DFT results

Hf2GeO6 (space group Immm, orthorhombic) / HSE06@PBE / calculated smallest direct gap: 2.389 eV
rutile-type VF2, -0.5% biaxial strain parallel to (001) / PBEsol / strain normal to the (001) plane: 0.431 %
W3MoSe4Te4 (space group Cm, monoclinic), -0.8% biaxial strain parallel to (100) / PBE+D3(BJ) / lattice constant a: 27.32 Å / lattice constant b: 3.354 Å / lattice constant c: 5.805 Å / density: 9.410 g/cm³ / mean distance to the nearest neighbour: 2.591 Å / shortest distance from Mo to its first shell of neighbours: 2.536 Å
B2 ZrRu, +2.4% biaxial strain parallel to (001) / PBEsol / density of states within about 0.2 eV of the Fermi level: 0.347 states/eV per atom / mean Fermi velocity: 6.192 10⁵ m/s / energy relative to the unstrained cell: 23.06 meV/atom / mean in-plane stress, positive in tension: 8.989 GPa
Hf3N4 (space group I-43d) / PBE / density: 9.015 g/cm³ / mean distance to the nearest neighbour: 2.059 Å / lattice constant a: 7.582 Å / mean distance from the Hf site to its 4 nearest neighbours: 2.059 Å; vs measured: Hf3N4 (cubic (c-Hf3N4), I-43d): density 13.06 g/cm³
cubic perovskite CsCaBr3 / PBE / shear modulus (Hill average): 10.63 GPa / Young's modulus (Hill average): 26.99 GPa / elastic constant C11: 41.48 GPa / elastic constant C12: 8.58 GPa / elastic constant C44: 7.88 GPa
TiBiSc2O6 (space group R32, rhombohedral), pressure: 4 GPa / PBE / volume: 12 Å³/atom
anti-CdCl2-type Cs2O, pressure: 2 GPa / PET-OMat-S (machine-learned potential) / volume: 31 Å³/atom; vs measured: Cs2O (R-3m) at ambient pressure: volume 33.10 Å³/atom (diffraction)
high-temperature clinoenstatite (MgSiO3) (space group C2/c, monoclinic), ε = +2% along [001], all other strain components zero / SCAN / calculated smallest direct gap: 5.120 eV; vs measured: unstrained MgSiO3 (enstatite, Pbca): band gap 8.8 eV (300 K, normal-incidence specular reflectance)
TiSiCSn (space group R3m) / vdW-DF-cx / net magnetic moment: 0.0 μB/atom
GeSi2N4 (space group Cc), -0.75% biaxial strain in the (001) plane / PBEsol (remark: doubtful) / hole mass (harmonic mean over directions): 1.374 m_e
Sr2MoCrO6 (space group P4/mmm, tetragonal), +2% biaxial strain parallel to (001) / PET-OMat-S (machine-learned potential) (remark: not the ground state) / energy relative to the unstrained cell: 9.161 meV/atom / mean in-plane stress, positive in tension: 5.707 GPa
ZrNbN2 (space group Imma, orthorhombic), uniaxially strained by +1% along [100] / r²SCAN / volume: 11 Å³/atom
WC (space group P6_3mc, hexagonal) / PBE / volume: 13 Å³/atom; vs measured: WC (P-6m2): volume 10.32 Å³/atom (diffraction)
cubic LaCoO3 (space group Pm-3m) / PBEsol (remark: doubtful) / largest spin moment on one atom: 1.243 μB
GeO2 (space group P63/mmc) / r²SCAN / calculated smallest direct gap: 3.650 eV; vs measured: GeO2 (rutile, P42/mnm): band gap 4.68 eV (10 K, optical absorption)